Within r2SCAN, monoclinic La₄S₂TeSeH₄ [C2/m] ((010) in-plane biaxial strain of +1.5%) is found to have a lattice constant a of 17.87 Å, a lattice constant b of 4.087 Å, a lattice constant c of 7.257 Å, a density of 5.689 g/cm³, a mean distance to the nearest neighbour of 2.623 Å and a shortest distance from S to its first shell of neighbours of 3.042 Å.

rhombohedral ordered Mg₀.₂Cd₀.₈Se₀.₂Te₀.₈ [R3m] was studied in r2SCAN, where its lattice constant a equals 4.566 Å, its lattice constant c equals 55.86 Å, its density equals 5.252 g/cm³ and its mean distance to the nearest neighbour equals 2.771 Å.

Within r2SCAN, tetragonal NiIrGe₄ [P4/mmm] is found to have a lattice constant a of 4.116 Å, a lattice constant c of 5.739 Å, a density of 9.245 g/cm³, a mean distance to the nearest neighbour of 2.486 Å and a mean distance from Ni to its 8 nearest neighbours of 2.474 Å.

tetragonal Al₂InP₃ [I4̄m2] (+2% [001] uniaxial strain) was studied in r2SCAN, where its lattice constant a equals 3.940 Å, its lattice constant c equals 17.19 Å, its density equals 3.258 g/cm³, its mean distance to the nearest neighbour equals 2.409 Å, its shortest distance from P to its first shell of neighbours equals 2.381 Å and its longest distance from P to its first shell of neighbours equals 2.535 Å.

Within r2SCAN, monoclinic Cu₂AgFrSe₂ [C2/m] ((010) in-plane biaxial strain of -2%) is found to have a lattice constant a of 9.733 Å, a lattice constant b of 5.436 Å, a lattice constant c of 7.138 Å, a density of 5.418 g/cm³, a mean distance to the nearest neighbour of 2.542 Å and a shortest distance from Se to its first shell of neighbours of 2.277 Å.

orthorhombic Al₆P₅As [C222] (at p = 1 GPa) was studied in r2SCAN, where its lattice constant a equals 5.485 Å, its lattice constant b equals 16.45 Å, its lattice constant c equals 5.485 Å, its density equals 2.627 g/cm³, its mean distance to the nearest neighbour equals 2.368 Å and its shortest distance from P to its first shell of neighbours equals 2.362 Å.

Within r2SCAN, monoclinic V₃Ba₂O₉ [P2₁] (+1.5% [001] uniaxial strain) is found to have a lattice constant a of 8.388 Å, a lattice constant b of 5.846 Å, a lattice constant c of 9.493 Å, a density of 4.502 g/cm³, a mean distance to the nearest neighbour of 1.837 Å and a shortest distance from V to its first shell of neighbours of 1.651 Å. When V3Ba2O9 (P21) is measured, a = 8.117, b = 5.97, c = 9.29 Å (single crystal, single-crystal diffraction, on the paper's own axes).

tetragonal RbF₂ [I4/mmm] was studied in r2SCAN, where its lattice constant a equals 3.893 Å, its lattice constant c equals 7.403 Å, its density equals 3.654 g/cm³, its mean distance to the nearest neighbour equals 2.218 Å and its mean distance from Rb to its 10 nearest neighbours equals 2.882 Å.